Computed values

crystal & space group & case & functional & remark & result & expt. \\
\hline
Li$_{2}$ZnF$_{4}$ & Imma & temperature: 300 & HSE06 & - & κ$_{L}$ along the highest-κ$_{L}$ direction (BTE, HSE06, 300 K) 4.45 W/m-K; HSE06-BTE average κ$_{lat}$ at 300 K with no isotope scattering 3.66 W/m-K; 4ph share of the total scattering rate of heat-carrying phonons at 300 K (HSE06 phonon BTE) 11.9 %; κ-weighted median phonon MFP (HSE06, BTE, 300 K) 14.3 nm; aa component of the lattice thermal conductivity tensor at 300 K (phonon Boltzmann equation, DFT-HSE06) 3.13 W/m-K; lattice thermal conductivity along the b axis at 300 K from the Boltzmann transport equation with HSE06 4.45 W/m-K & - \\
In$_{2}$(CN$_{2}$)$_{3}$ & R-3c & - & r2SCAN & - & calculated density 3.75 g/cm3; energy relative to competing phases -2 meV atom⁻¹; E$_{coh}$ per atom 5.17 eV/atom & - \\
Ag2CdGeSeS3 & Cm & - & r2SCAN+rVV10 & - & G 15 GPa; modulus of elasticity in tension 40 GPa & - \\
Na2MnGeO4 & Pc & - & r2SCAN+U & - & incompressibility 73 GPa & - \\
BaCa$_{2}$UN$_{4}$ & Fmm2 & - & HSE06 & - & calculated direct gap E$_{g}$^dir 2.47 eV & - \\
Li$_{2}$Ga$_{7}$ & Cm & - & DD-r2SCANH with spin-orbit coupling & - & energy by which the lowest direct gap exceeds the band gap with the DD-r2SCANH functional 0.50 eV & - \\
La$_{4}$P$_{2}$Br$_{3}$ & P-3m1 & - & phonons alone in r2SCAN, at 300 K & - & electron λ$_{mfp}$ (300 K, r2SCAN) 5.4 nm & - \\
MoPd$_{2}$ & Immm & - & r2SCAN+rVV10 & - & calculated density 11.67 g/cm3; energy relative to competing phases -17 meV atom⁻¹; E$_{coh}$ per atom 5.05 eV/atom; electronic density of states at the Fermi level N(E$_{F}$) 0.66 per eV per atom & - \\
TiSnO4 & Cmmm & - & r2SCAN & - & calculated density 5.67 g/cm3; energy relative to competing phases 25 meV atom⁻¹; E$_{coh}$ per atom 5.76 eV/atom & - \\
TmTa$_{2}$N$_{4}$ (1 3 0) & Cmcm & - & r2SCAN & - & work function φ 2.55 eV & - \\
YNi$_{4}$Cu$_{8}$ (0 0 1) & I4/mmm & spin polarization neglected & r2SCAN & - & surface energy γ 1.80 J/m^2 & - \\
LiTiGa$_{6}$ (1 0 0) & P4/mmm & - & r2SCAN & - & surface energy γ 0.87 J/m^2 & - \\
Lu$_{2}$O$_{2}$(CN$_{2}$) & P-3m1 & - & HSE06 & - & ΔH$_{f}$ -2.21 eV/atom & - \\
Ba$_{4}$Nd$_{4}$Zn$_{3}$PtO$_{15}$ & P6$_{3}$mc & - & r2SCAN+rVV10 & - & calculated density 7.28 g/cm3; energy relative to competing phases -3 meV atom⁻¹ & - \\
chalcopyrite-type zinc tin antimonide (1 0 0) & - & - & r2SCAN+rVV10 & - & surface energy γ 0.69 J/m^2 & - \\
YBeBi & Cmcm & - & r2SCAN+rVV10 & - & Drude plasma frequency for E ∥ a 3.11 eV; Drude plasma frequency for E ∥ b 1.40 eV; intraband plasma frequency for c-axis polarisation 6.53 eV; largest principal plasma frequency 6.53 eV & - \\
NaCu$_{3}$O$_{2}$ & Ibam & - & Boltzmann equation in r2SCAN & - & relative coherence contribution to the lattice thermal conductivity at 300 K (BTE, r2SCAN) 6.43 %; lattice thermal conductivity anisotropy ratio κ$_{max}$/κ$_{min}$ at 300 K (BTE, r2SCAN) 1.94; lowest directional κ$_{L}$ at 300 K (r2SCAN) 2.78 W/m-K; average relative linewidth ⟨Γ/ω⟩ at 300 K from the r2SCAN phonon Boltzmann equation 2.31 %; r2SCAN BTE lattice thermal conductivity at 300 K, averaged over x, y and z 4.20 W/m-K & - \\
Er$_{6}$Ga$_{2}$Al & Pnma & - & r2SCAN+rVV10 & - & ΔH$_{f}$ -0.47 eV/atom & - \\
In$_{2}$Bi (10-10) & P6$_{3}$/mmc & - & r2SCAN+rVV10 & perhaps lowered by a distortion & surface energy γ 0.48 J/m^2 & - \\
K$_{2}$SrP$_{4}$O$_{12}$ & I-4 & - & r2SCAN & - & cell volume per atom 14.8 Å³ per atom & volume = 14.83 Å³/atom (diffraction) \\
L10 MnGa & P4/mmm & - & r2SCAN+DMFT at 600 K with a fixed double counting, paramagnetic, with an assumed rate for phonons & - & DMFT resistivity at 600 K 179 micro-ohm cm; DMFT Seebeck coefficient at 600 K 0.6 μV/K & - \\
KYTe2 & R-3m & - & AMSET without the carriers' screening of phonons (r2SCAN's bands fitted to HSE06's, with spin-orbit coupling) & - & electron mobility at 900 K (AMSET) 7 cm²/Vs; peak n-type thermoelectric power factor S²σ at 900 K from AMSET 13.5 μW/(cm K²); S (AMSET, n$_{e}$ = 10¹⁹ cm⁻³, T = 900 K) -480 μV/K; peak n-type ZT at 900 K with an assumed lattice thermal conductivity 0.74; μ$_{e}$ (AMSET, 900 K, second-best axis) 9 cm²/Vs; polar optical phonon scattering rate of electrons in the pure crystal at 900 K 419.9 per ps & - \\
LiIn$_{5}$S$_{8}$ & F-43m & - & r2SCAN & - & largest principal value of the r2SCAN BTE lattice thermal conductivity tensor at 300 K 3.90 W/m-K & - \\
CaFeOSe & Pnma & - & Boltzmann equation in the hybrid HSE06 & without scattering by spins & HSE06 Boltzmann-transport lattice thermal conductivity anisotropy (highest/lowest direction) at 300 K 1.38; phonon thermal conductivity κ$_{ph}$ in the direction where it is lowest, from the Boltzmann equation with HSE06 at 300 K 4.42 W/m-K; directionally averaged HSE06 κ$_{L}$ at 300 K 5.52 W/m-K & - \\